First-principles data

formula & space group & functional & result & lab value \\
\hline
Sn$_3$Hg$_2$S$_8$ & C2/m & r²SCAN+rVV10 shifted to the HSE06 gap & refractive index in the long-wavelength limit 2.76; clamped-ion dielectric permittivity ε(∞) 7.64; n at 589 nm 3.09; Δn(λ → ∞) 0.231; birefringence (λ = 589 nm) 0.296; E$_{onset}$ (direct absorption, α = 1/μm) 1.85 eV & - \\
HgSO$_4$ & Pmn2$_1$ & r2SCAN & volume 12.8 A^3/atom & volume = 12.59 Å³/atom (diffraction) \\
Cu$_6$MgY$_{12}$ & Im$\bar{3}$ & r2SCAN & volume 25.7 A^3/atom & - \\
Pd$_6$VNb & P4/mmm & r2SCAN & maximum spin moment within an atomic sphere 2.19 μ_B & - \\
SnSrO$_3$ & P2$_1$/m & r2SCAN & principal EFG component V$_{zz}$ at the Sr site 4.25 ×10²¹ V/m²; electric field gradient asymmetry η at the strontium nucleus 0.89; magnitude of e²qQ/h at the Sr site 31.3 MHz; max. NQR freq. (Sr) 4.87 MHz; principal EFG component V$_{zz}$ at the Sn site -24.3 ×10²¹ V/m²; electric field gradient asymmetry η at the tin nucleus 0.01 & SnSrO3 (Pnma): field gradient asymmetry = 0.73 (for Sr, by nuclear magnetic resonance), quadrupole coupling = 31.6 MHz (for Sr, for ⁸⁷Sr, by nuclear magnetic resonance) \\
AlCr$_2$W & Imm2 & r²SCAN + SOC & magnetic anisotropy energy density 6.03 MJ/m³; MAE 1.0 meV per magnetic atom & - \\
AlZn$_{11}$Sr & C2/m & r2SCAN & electronic DOS at the Fermi energy 0.21 per eV per atom & - \\
Li$_{12}$Na$_3$CsGe$_4$O$_{16}$ & I4/m & r²SCAN + SOC & VB spin splitting 0.00 meV; VB spin-splitting coefficient α 0.00 eV Å; SOC-induced conduction-band spin splitting 0.00 meV; spin-splitting coefficient α for conduction electrons 0.00 eV Å & - \\
Ga$_2$CuPdBa & P4/nmm & r2SCAN & ρλ along the worst axis 31.7 ×10⁻¹⁶ Ω m² & - \\
ZrCeLiS$_4$ & Imma & r2SCAN & saturation magnetization 0.066 T; P(E$_F$) 76 % & - \\
Au$_5$Mg$_4$Sb & P4/mmm & r2SCAN & optical absorption per unit volume of a small spherical particle in water between 400 and 700 nm 11 μm²/μm³; optical absorption per unit volume of a small spherical particle in water between 700 and 1350 nm 1.9 μm²/μm³ & - \\
Ti$_5$Cr$_3$Li$_4$O$_{16}$ & Cm & r²SCAN+U & volume 10.0 A^3/atom & - \\
Mg12RhCu6 & Im-3 & r2SCAN & Fermi-level DOS projected onto Rh 4d orbitals (per eV per Rh atom) 0.28; Fermi-level DOS projected onto Cu 3d orbitals (per eV per Cu atom) 0.042 & - \\
Ba7PtAu3 & Cm & r2SCAN & calculated bandgap 0.00 eV & - \\
Zn$_2$Cu$_3$ & Fdd2 & r2SCAN & principal EFG component V$_{zz}$ at the Zn site 1.30 ×10²¹ V/m²; electric field gradient asymmetry η at the zinc nucleus 0.92; magnitude of e²qQ/h at the Zn site 3.85 MHz; max. NQR freq. (Zn) 1.03 MHz & - \\
Al$_2$SiTe$_6$ & C2/c & r²SCAN+rVV10 & CB effective mass m$_e$* at 7° from the a* direction 0.55 m0; effective mass of electrons along the crystallographic b axis 2.3 m0; effective mass of electrons at an angle of 7° to the crystallographic c axis 4.2 m0 & - \\